Calculated properties

compound	space group	system	method	remark	result	observed
Bi2 O1 S2	P4/nmm, tetragonal	ε_biax = -2.25% in the (001) plane	DD-PBE0	-	calculated lowest direct band-gap energy E_dir 1.220 eV	Bi2 O1 S2 (P4/nmm): optical gap = 0.99 eV (from a Tauc plot that assumes a direct transition, at an unstated temperature, by diffuse reflectance, on a powder)
gamma-TaNO	-	under +0.75% shear between [100] and [010]	r²SCAN	-	calculated lowest direct band-gap energy E_dir 2.853 eV	unstrained TaNO (C2/m): smallest direct gap = 2.59 eV (powder, optical)
Cu2 Pb1 Si1 Te4	I222, orthorhombic	lattice parameters set to BaCu2SiTe4 values	B1WC	-	calculated lowest direct band-gap energy E_dir 1.263 eV; optical transition energy (median) 3.832 eV	-
F5 Ge1 K2 Na1 O1	I4mm, tetragonal	ε_biax = +0.75% in the (110) plane	GGA-PBEsol	-	calculated lowest direct band-gap energy E_dir 3.315 eV	-
F14 N2 Pd1	I4/m, tetragonal	under biaxial strain of +4.5% in the (001) plane, other dimensions fixed	rev-vdW-DF2	-	calculated lowest direct band-gap energy E_dir 1.699 eV	-
Cd1 Na2 S4 Si1	I-42m, tetragonal	-	LDA	-	calculated lowest direct band-gap energy E_dir 2.234 eV	-
Cu2 Hg1 Se1 Si1 Te3	Cm, monoclinic	ε_biax = +3% in the (100) plane	TM	doubtful: the gap is so narrow that the bands may be crossed or inverted	calculated lowest direct band-gap energy E_dir 0.121 eV	-
Br6 Cd1 Ge2	P-31m, trigonal	-	HSEsol	-	calculated lowest direct band-gap energy E_dir 3.239 eV	-
Na2 Sb2 Th1	P-3m1, trigonal	under +0.75% shear between [1-100] and [11-20]	HSE06	doubtful: the k-points may have missed a band edge, or a crossing of bands	calculated lowest direct band-gap energy E_dir 1.603 eV	-
Ca1 O1 S1	Imm2, orthorhombic	-	r²SCAN	-	calculated lowest direct band-gap energy E_dir 2.257 eV	-
3R-silver aluminate	-	ε = +1.5% along [11-20], all other strain components zero	HSE06	-	calculated lowest direct band-gap energy E_dir 4.193 eV; optical transition energy (median) 6.874 eV; elastic strain energy 2.206 meV/atom; applied uniaxial stress (σ > 0 for tension) 4.390 GPa	-
Cu2 O2 Sr1	I41/amd, tetragonal	lattice parameters set to BaCu2O2 values	HSEsol	-	calculated lowest direct band-gap energy E_dir 3.177 eV	unstrained Cu2 O2 Sr1 (I41/amd): band gap = 3.3 eV